Co2Al5 (P63/mmc, hexagonal), neutral Al on the Co site (6-fold site), 28-atom cell by LDA => density of states within about 0.4 eV of the Fermi energy 0.331 states/eV per atom
NbN (P-62m, hexagonal) by SCAN (remark: doubtful) => density of states within about 0.4 eV of the Fermi energy 0.135 states/eV per atom
AlCu(100) surface (C2/m, monoclinic), 11.3 Å film by r2SCAN+D3(BJ) (remark: doubtful: it includes the strain energy of another functional's geometry) => surface energy γ 1.77 J/m^2
CoNiSi4 (C2/m) by PET-OMat-S (machine-learned potential) => volume 13.0 Å³ per atom
LuAuSn (F-43m) by r2SCAN+rVV10 (remark: doubtful: so small a gap may close between the k-points) => calculated band gap 0.06 eV
Al2Cu (P-3m1, trigonal), neutral missing Cu atom, 27-atom cell by PBE => density of states within about 0.4 eV of the Fermi energy 0.290 states/eV per atom
In2Ga2As3Sb (Amm2) by PBE => G_VRH 27.32 GPa, modulus of elasticity (Hill average) 69.13 GPa, Poisson's ratio from the Hill-averaged bulk and shear moduli 0.265, Vickers hardness HV from an empirical formula 4.125 GPa
Mg2Pb2SSe3 (P1, triclinic) by r2SCAN => unit-cell edge length a 4.044 angstrom, b lattice parameter 7.053 angstrom, lattice constant c 14.70 angstrom
NiCuAg (Cmcm, orthorhombic) by PBEsol => formation energy per atom 0.15 eV per atom
InGa5Se4S2 (Cm, monoclinic) by HSE06@PBE => calculated band gap 1.61 eV
AuTl2(101) surface (I4/mcm, tetragonal), 4.5 Å film by PBE => average nearest-neighbor distance 2.846 angstrom, film thickness (nucleus to nucleus) 4.040 angstrom, shortest interatomic contact 2.748 angstrom
PtRhCo4Ni2Al8 (I4/mmm, tetragonal) by PBE => calculated band gap 0.00 eV
MoN(10-10) surface (P63/mmc, hexagonal), 7.4 Å film by PBE => work function Φ 4.72 eV [experiment: MoN (phase not stated): work function 5.33 eV (capacitor top electrode material)]
Hf5Zr (P-6m2, hexagonal) by PBEsol => formation energy per atom 0.02 eV per atom
TiNbInC(11-20) surface (P-6m2, hexagonal), 4.7 Å film by r2SCAN => work function Φ 3.83 eV
TiMo6 (C2/m, monoclinic) by PBEsol (remark: without LO-TO splitting) => highest Γ-point phonon frequency 275 1/cm
Zn2CdHg3S3Te3 (Cm, monoclinic) by Stillinger-Weber (force field) => bulk modulus 63 GPa
PdIr3Si4 (Pm, monoclinic) by r2SCAN => volume 14.4 Å³ per atom
Pb5ZnTe6 (C2/m, monoclinic) by PBEsol => volume 31.6 Å³ per atom
BaNCSCl (P21/m), (010) surface, 9.1 Å film by PBE0@PBE => electron affinity (EA) 0.81 eV
KNaTiO3 (C2/c, monoclinic) by SevenNet-0 (machine-learned potential) => formation energy per atom -2.49 eV per atom
In (R-3m) by PBE => volume 27.7 Å³ per atom [experiment: In (I4/mmm): volume 26.14 Å³/atom (diffraction)]
rocksalt ZrN(001) surface (Fm-3m, cubic), 11.5 Å film by revPBE (remark: doubtful: it includes the strain energy of another functional's geometry) => surface energy γ 1.17 J/m^2
BiInI2Br4 (P1, triclinic), sheet, 2 layers by r2SCAN => electron affinity (EA) 4.56 eV
ZrTiCSe (R3m, rhombohedral), Te at the Se position, 1 in 7 by RPBE (remark: doubtful: it includes the strain energy of another functional's geometry) => ΔE_sub 1.37 eV
Hf5NbCN5 (P3m1, trigonal), Zr at the Hf position (site 4 of 5), 1 in 15 by PBEsol => density of states within about 0.4 eV of the Fermi energy 0.293 states/eV per atom
alpha-MgH2 (P42/mnm) by PBE => volume 10.2 Å³ per atom [experiment: volume 10.27 Å³/atom (diffraction)]
CdHgTe2 (R3m, rhombohedral), Al at the Hg position, 1 in 7 by PBE => unit-cell edge length a 4.689 angstrom, lattice constant c 22.93 angstrom, average nearest-neighbor distance at the 4-coordinate dopant site 2.686 angstrom, relative change in mean atomic volume -0.599 %
ZrGeO4(001) surface (I41/a, tetragonal), 10.5 Å film by LAK => electron affinity (EA) 3.21 eV
Ga2BiSb (P4mm, tetragonal) by LDA => volume 25.0 Å³ per atom
CoAg2Al3 (P3m1), neutral Co-on-Ag antisite (next to 6 Ag, 3 Al and 3 Co), 24-atom cell, from the pure elements by PBEsol => ΔEf 0.17 eV
PbSnTe2 (R-3m), neutral Te-on-Pb antisite, 28-atom cell by PBEsol => mean outward relaxation of the nearest neighbours around the defect -0.081 angstrom, max. displacement of host atoms 0.125 angstrom